ScCoRuSi (space group F4̄3m), compare: mixture by DFT-PBEsol => band gap in PBEsol 0.00 eV
NiTe3 (space group P-3m1), compare: mixture by DFT-PBEsol => band gap in PBEsol 0.00 eV
SrCa2N2 (space group C2/m), compare: mixture by DFT-PBEsol => band gap in PBEsol 0.84 eV
PbHfO3 (space group Pbam), compare: mixture by DFT-PBEsol => band gap in PBEsol 2.63 eV [expt.: band gap = 3.4 eV (perovskite, optical measurement)]
Ca3MnN3 (space group P63/m), compare: structure by DFT-PBEsol => band gap in PBEsol 0.00 eV